At the DFT-PBE level, orthorhombic Ta₂O₅ (tantalum pentoxide) (Cmmm) (remark: doubtful) shows a mean electron mass of 0.41 m_e.
In the lab, unstrained NiS (P63/mmc) shows a volume of 13.71 Å³/atom (300 K, diffraction). At the DFT (LDA) level, α-NiS (P63/mmc) (-2.4% biaxial strain in the (0001) plane) shows a volume of 12.2 Å³/atom.